First-principles data

Au2ReCl6 [I4/m] was studied in r2SCAN+rVV10, where its largest atomic magnetic moment equals 1.70 μB, its magnetic polarization J equals 0.00 T and its min(E_non-FM) − E_FM equals -14 meV per magnetic atom.
Li8 Sr1 [Fm-3m, no. 225] was studied in DFT-r2SCAN, where its volume per atom equals 26 A^3/atom.
silicon-III was studied in DFT-r2SCAN, where its volume per atom equals 18 A^3/atom. In the lab, Si (Ia-3) shows a volume of 18.26 Å³/atom (diffraction).
Within r2SCAN+U, CoFe3V2O10 [C2] is found to have a ΔE_f of -1.9 eV/atom.